Simulation summary

compound; symmetry; system; theory; remark; result; measured
SiF4; -; sheet; r²SCAN+SOC; doubtful; hole effective mass (harmonic mean over directions) 5.068 m_e; -
AlVC2; P3m1; +2% biaxial strain in (0001), no Poisson relaxation; PBE; -; "mean nearest-neighbour (NN) spacing 1.968 Å; smallest first-neighbour distance of aluminum 1.998 Å; first-shell Al bond distance (max.) 2.180 Å"; -
ordered Mg0.5Zn0.5Se; Cmmm; -; PBE; -; "mass density 3.881 g/cm3; mean nearest-neighbour (NN) spacing 2.509 Å; unit cell dimension a 9.963 Å; lattice constant b 10.21 Å; unit-cell parameter c 4.167 Å; average distance from the Se site to its 4 nearest neighbors 2.543 Å"; -
GaSb-I; -; +3% strain along the [110] axis, no transverse cell relaxation; MACE-MPA-0 (machine-learned potential); without LO-TO splitting; highest phonon wavenumber at q = 0 (without LO–TO splitting) 194 cm^-1; unstrained GaSb (zinc blende, F-43m): highest zone-centre phonon = 225.6 cm⁻¹ (Raman scattering)
HfTa3C2N2; P3m1; -2.4% uniaxial strain along [0001], other dimensions held; RPBE; -; density of states within about 0.2 eV of the Fermi energy 0.381 states/eV per atom; -
CdCl2-type NiCl2; R-3m; -3% biaxial strain in the (0001) plane; vdW-DF-C09; -; lowest q = 0 optical phonon frequency ν_opt (minus sign if imaginary) 181.0 cm^-1; -
Nb2RuC; P63/mmc; -; r²SCAN+rVV10; -; density of states within about 0.2 eV of the Fermi energy 0.609 states/eV per atom; -
OsSbS; P21/c; lattice fixed to that of FeSbS; HSE06; -; calculated VBM–CBM gap 2.13 eV; unstrained OsSbS (P21/c): band gap = 1.2 eV (thermal gap, from data above 700 K, resistivity vs temperature)